When CuInSiTe4 in I-4 is calculated with B3LYP, the calculated direct band gap is 2.002 eV.
We ran TASK on ordered Ga1.5Al0.5AsBi in Cmm2 (lattice fixed to that of Ga3AlAs2Sb2) and found that its calculated direct band gap is 0.328 eV.
When CaBi2O6 in P-31m (ε_biax = -0.5% in the (0001) plane) is calculated with DSH, the calculated direct band gap is 4.390 eV.
When In2C in P63/mmc is calculated with DFT-HSE06 (remark: doubtful), the calculated direct band gap is 0.325 eV.
We ran DFT-HSE06 on strontium thioaluminate in I422 (lattice fixed to that of BaAl2S4) and found that its calculated direct band gap is 4.854 eV.
When LuTaN2O in Pmc21 is calculated with DFT-r2SCAN, the calculated direct band gap is 2.423 eV.
When ordered ZnSe0.25S0.5Te0.25 in Cm is calculated with r²SCAN+D4, the calculated direct band gap is 1.250 eV.
When Y2In2GaN5 in R-3m (ε_biax = -2.25% in the (10-10) plane) is calculated with evGW0@r²SCAN, the calculated direct band gap is 2.289 eV.
We ran DFT-PBEsol on carbon dioxide in P43212 and found that its calculated direct band gap is 6.643 eV.
When PbCd3S4 in Cm (+1% biaxial strain in the (100) plane) is calculated with DFT-HSE06, the calculated direct band gap is 2.729 eV, the ΔE vs. the undeformed cell is 1.057 meV per atom and the average in-plane normal stress (+ tensile, − compressive) is 0.627 GPa.
When RbO3Cl in R3m (on the lattice of CsO3Cl) is calculated with DFT-HSE06, the calculated direct band gap is 7.356 eV.
When Al3PAs2 in I-4m2 is calculated with DFT (LDA), the calculated direct band gap is 1.762 eV.
We ran vdW-DF3-opt2 on CsAgS in P63/mmc (lattice fixed to that of RbAgS) and found that its calculated direct band gap is 0.757 eV.
We ran HISS on In4GaP3As2 in Imm2 and found that its calculated direct band gap is 1.316 eV.
When MgCdHg4Te6 in P3m1 (+1.5% biaxial strain in the (0001) plane, other dimensions held) is calculated with MN15, the calculated direct band gap is 1.089 eV.
When Rb2PdC2 in P-3m1 is calculated with evGW@r²SCAN, the calculated direct band gap is 2.745 eV. In experiments on it, the smallest direct gap is 2.77 eV (powder, diffuse reflectance).
When MgCu2SiSe4 in Pmn21 is calculated with TM, the calculated direct band gap is 1.100 eV.
We ran evGW0@r²SCAN on ZnO in P63mc and found that its calculated direct band gap is 2.580 eV. When ZnO (adamantine, P63mc) is measured, the band gap is 3.3 eV (300 K).
We ran DFT-HSE06 on Pb2LaNbO6 in I4/m (lattice fixed to that of Ba2LaNbO6) and found that its calculated direct band gap is 2.983 eV.
We ran DFT-r2SCAN on BaSrGe in F-43m (lattice fixed to that of BaSrSi) and found that its calculated direct band gap is 0.346 eV.
When ordered In0.5Ga0.5P0.25As0.75 in P3m1 (ε = +3.6% along [0001], all other strain components zero) is calculated with DFT-HSE06, the calculated direct band gap is 0.247 eV.
When CdHg2Se3 in P3m1 is calculated with B3LYP, the calculated direct band gap is 0.416 eV.
When Na2Sb2STe2Se in P1 is calculated with r²SCAN+SOC, the calculated direct band gap is 0.599 eV.
When CaBiS2Br in C2/m ((010) plane strained biaxially by +3%, remaining dimensions unchanged) is calculated with r²SCAN+rVV10, the calculated direct band gap is 2.376 eV.